First-principles data

DFT (r2SCAN) run on Ti6InBi (Pm-3, no. 200) finished: V/N = 18.7 A^3/atom
PET-MAD, by classical dynamics at 300 K run on Sc3TaN4 (Cmmm, no. 65), temperature: 1600 finished: linear thermal expansion coefficient at room temperature from molecular dynamics with a universal interatomic potential = 9.0 10⁻⁶/K
HSE06, on the structure from r²SCAN run on Nd3FeO6 (Cmc21, no. 36) finished: high-frequency dielectric constant = 4.02
DFT (r2SCAN) run on La3MnGaS7 (P63, no. 173), neutral Ga-site vacancy finished: change in total cell magnetization due to one vacancy = 1 Bohr magnetons
DD-r²SCANH run on MgScAlO4 (R3m) finished: calculated E_gap = 7.68 eV
hybrid DFT (HSE06) run on wurtzite-stannite Cu2ZnGeS4 (Pmn21) finished: calculated E_gap = 1.76 eV [observed: band gap 2.25 eV (wurtz-stannite, direct)]
DFT (r2SCAN) run on V2Mn3Al (Cmmm, no. 65) finished: maximum local magnetic moment = 3.12 Bohr magnetons, μ0M = 0.57 T, absolute value of the spin polarization at EF = 73 %
DD-r²SCANH with spin-orbit coupling run on β-NaFeO2-type lithium gallium selenide finished: calculated E_gap = 3.75 eV [observed: band gap 3.13 eV (295 K, optical transmittance)]
DFT (r2SCAN) run on Tb2Zn2Ga3(112) surface (Cmcm, no. 63) finished: work function φ = 3.96 eV
DFT (r2SCAN) run on Mn2Ga5 (P4/mbm) finished: compression modulus = 84 GPa
DFT (r2SCAN) run on kesterite Cu2ZnSnSe4 (I-4) finished: magnetic moment = 0.00 μB/atom
r²SCAN+rVV10 run on CuInSiTe4(100) surface (I-4, no. 82) finished: IP = 5.21 eV
Boltzmann equation in PET-MAD, on a structure that the potential relaxed and DFT didn't run on ZrTi4N6 (C2/m), temperature: 300 finished: mean ratio of phonon linewidth to phonon frequency at room temperature from the Boltzmann equation with MLIP force constants = 1.92 %, relative weight of the Wigner coherence term in κ_lat at room temperature (BTE with an ML interatomic potential) = 5.83 %, MLIP-BTE ratio of four-phonon to total scattering for heat-conducting modes at room temperature = 10.4 %, mean free path above which phonons carry half of the heat at room temperature (Boltzmann transport, machine-learned potential) = 26.3 nm
OFR2 run on V5C2 (C2/c, no. 15) finished: formation enthalpy = -0.46 eV/atom
r²SCAN+U run on Ca3FeAlHf2SiO12 (I-42d, no. 122) finished: density = 5.29 g/cm3, energy relative to competing phases = -7 meV/atom
r²SCAN+rVV10 run on CuHg2BSe4 (I-4, no. 82), neutral Se-site vacancy, selenium chemical potential at its upper limit finished: defect formation enthalpy ΔHf = 1.41 eV
DFT (r2SCAN) run on CaZr2N3 (Pnma) finished: compression modulus = 196 GPa
DFT (r2SCAN) run on CsWN2 (Fd-3m, no. 227), neutral N-site vacancy, nitrogen chemical potential at its upper limit finished: defect formation enthalpy ΔHf = 3.01 eV
DFT (LDA) run on Hf3BN2 (Immm, no. 71) finished: V/N = 11.8 A^3/atom
DFT (r2SCAN) run on NbGe (Cmcm, no. 63) finished: shear modulus G = 53 GPa, Young's modulus E = 144 GPa
G0W0 with spin-orbit coupling run on Tl2MgSe2 (R-3m, no. 166) finished: calculated E_gap = 0.94 eV
r²SCAN+rVV10 run on Bi2Sn4Se7 (C2/m, no. 12) finished: compression modulus = 38 GPa
DFT (r2SCAN) run on Ce3SiI3(110) surface (I4132, no. 214) finished: adsorption energy of intact H2 (r²SCAN) = -0.20 eV
G0W0 with the Bethe-Salpeter equation (from r²SCAN) run on Cd2SiO4 (Fddd) (remark: estimated for the indirect exciton, with the direct one at 3.61 eV) finished: calculated Eg^opt (G0W0+BSE) = 3.47 eV
DFT (r2SCAN) run on LiInSi2O6 (C2/c, no. 15) finished: calculated E_gap = 4.57 eV
r²SCAN+rVV10 run on ZnInAsTe (R3m, no. 160) finished: hydrogenic donor ionization energy ED = 4.5 meV, aB* of a hydrogen-like donor = 124.2 Å, total (electronic + ionic) dielectric constant ε0 for screening of a point charge = 12.9
DFT (r2SCAN) run on Y2Cu2Pb (Cmmm, no. 65) finished: V/N = 21.8 A^3/atom
the study of adsorption in HSE06 (starting from r²SCAN's structures) run on magnesium dimolybdate(001) surface (P21/c, no. 14) finished: E_ads of OH (HSE06) = 2.55 eV
DFT (r2SCAN) run on BiInS3 (Cmc21, no. 36) finished: ε∞ (r2SCAN) = 8.05
DD-r²SCANH with spin-orbit coupling run on Al10Ge2O19 (P1, no. 1) finished: calculated E_gap = 6.56 eV
r²SCAN+D4 run on Au2Sb3 (P63/mmc, no. 194) finished: V/N = 24.0 A^3/atom
r²SCAN+rVV10 run on monoclinic FeAsO4 (P21/c) finished: formation enthalpy = -1.49 eV/atom [observed: formation enthalpy -899 kJ/mol (298.15 K, calorimetry)]